Formula & Symmetry & expt. & Functional & Remark & Result \\
\hline
yttrium orthotantalate & I4$_{1}$/amd & YTaO4 (P2/c): volume 12.25 Å³/atom (diffraction) & GGA-PBEsol & - & mean atomic volume 14 Å^3/atom \\
AgHF2 & R-3m & - & PET-OMAD-S (machine-learned potential) & without LO-TO splitting & highest Γ-point phonon frequency 1629 cm⁻¹ \\